SevenNet-0 (machine-learned potential) gives HfNiSi$_{4}$Ti$_{2}$ (space group P4/mmm) (remark: doubtful: it relaxed to a cell whose proportions differ from the given one's by over 8%) a softest optical mode frequency at q = 0 (negative if unstable) of -131.3 cm-1.
DFT-PBEsol gives cuprite (dicopper oxide) (+3% uniaxial strain along [110]) a calculated min. direct gap of 0.494 eV. When unstrained Cu2O (Pn-3m) is measured, the band gap is 2.1 eV (direct).
PET-OMat-S (machine-learned potential) gives AlCo$_{2}$CuO$_{4}$ (space group C2/m) (+2% biaxial strain in the (001) plane, other dimensions held) an E$_{strained}$ − E$_{unstrained}$ of 11.18 meV per atom and an average of the two in-plane principal stresses (tension taken as positive) of 8.363 GPa.
r²SCAN+D3(BJ) predicts that ordered GaP$_{0.4}$As$_{0.6}$ (space group Imm2) has a calculated electronic band gap of 1.5 eV. In the lab, GaP0.4As0.6 (alloy, F-43m) shows a band gap of 1.91 eV (300 K).
DFT-PBEsol gives Bi2TiAlO6 (space group #123) a N(E) within ~0.2 eV of E$_{F}$ of 0.278 states/eV per atom.
HSE06@PBE gives AlB5P6 (space group Cm) a calculated min. direct gap of 2.211 eV.
DFT-r2SCAN predicts that Cu3MnFe2O6 (space group P-1) has a highest spin moment of any atom of 4.330 μ_B.
TPSS gives IrTe2 (space group C2/m) (+2% biaxial strain in the (001) plane) a N(E) within ~0.2 eV of E$_{F}$ of 0.208 states/eV per atom.
PET-MAD-S 1.6 (machine-learned potential) predicts that 4H-Ge (space group P63/mmc) has a cell volume per atom of 23 Å3/atom. As measured, Ge (Fd-3m) has a volume of 22.63 Å³/atom (298 K, diffraction).
PW91 gives Lu$_{2}$NiSi$_{3}$ (space group P$\bar{6}$m2) a N(E) within ~0.2 eV of E$_{F}$ of 0.694 states/eV per atom.
DFT-PBEsol predicts that Ba3SrNb2O9 (space group P-3m1) (on the lattice of Ba3SrRu2O9) has a calculated min. direct gap of 3.066 eV.
DFT-PBEsol gives AlAs$_{2}$Ga$_{2}$P (space group P3m1) a softest optical mode frequency at q = 0 (negative if unstable) of 58.86 cm-1.
PET-MAD-S 1.6 (machine-learned potential) predicts that BaSb$_{2}$ (space group P6/mmm) has a G$_{Hill}$ of 11.82 GPa, a VRH Young's modulus of 31.88 GPa, a C11 of 69.05 GPa, a C12 of 52.32 GPa, a C13 of 10.58 GPa and a C33 of 51.03 GPa.
rev-vdW-DF2 predicts that VMoS3Se (space group P3m1) (on the lattice of NbMoS3Se) has a N(E) within ~0.2 eV of E$_{F}$ of 0.267 states/eV per atom, a spin polarization P close to the Fermi level of -40.34 % and a highest spin moment of any atom of 0.763 μ_B.
DFT (LDA) gives mercury(II) fluoride (HgF$_{2}$) (space group P4$_{2}$/mnm) (remark: doubtful: it relaxed to a cell whose proportions differ from the given one's by over 8%) a softest optical mode frequency at q = 0 (negative if unstable) of -102.8 cm-1.
DFT-PBEsol gives GeO$_{6}$Si$_{2}$ (space group C2) (-0.8% uniaxial strain along [001]) a cell volume per atom of 13 Å3/atom.
DFT-r2SCAN predicts that Ga$_{2}$InO$_{6}$Sc (space group P$\bar{3}$m1) has a cell volume per atom of 11 Å3/atom.
DFT-PBE gives In$_{9}$KNi$_{2}$ (space group P6/mmm) (+2% biaxial strain in the (11-20) plane, other dimensions held) a N(E) within ~0.4 eV of E$_{F}$ of 0.351 states/eV per atom.
HSE06@PBE predicts that a 2D form of As$_{4}$I$_{3}$P$_{3}$ (+1% biaxial strain in its plane) (remark: doubtful) has an ionization potential of 5.6 eV.
MACE-MPA-0+D3(BJ) (machine-learned potential) predicts that ScTiTaO6 (space group P42nm) has a G$_{Hill}$ of 95.20 GPa, a VRH Young's modulus of 247.6 GPa, a C11 of 258.8 GPa, a C12 of 188.2 GPa, a C13 of 138.2 GPa and a C33 of 437.0 GPa.
DFT-PBE gives tungstic oxide (WO$_{3}$) (space group Pm$\bar{3}$m) (-1% uniaxial strain along [110]) a cell volume per atom of 14 Å3/atom. When unstrained WO3 (P21/c) is measured, the volume is 13.22 Å³/atom (diffraction).
DFT-PBEsol gives SbGaS2Te (space group Imm2) a ΔE$_{f}$ of -0.2 eV/atom.
DFT-r2SCAN predicts that ordered ScGa$_{0.5}$Al$_{0.5}$O$_{3}$ (space group P$\bar{6}$m2) has a lattice constant a of 3.255 angstrom, a length of lattice vector c of 11.63 angstrom, a calculated density of 4.397 g cm⁻³ and an average nearest-neighbour interatomic distance of 1.937 angstrom.
HSEsol predicts that Mn$_{2}$S$_{3}$Zn (space group Immm) (+4.5% uniaxial strain along [001], other dimensions held) (remark: not the ground state) has a highest spin moment of any atom of 4.381 μ_B.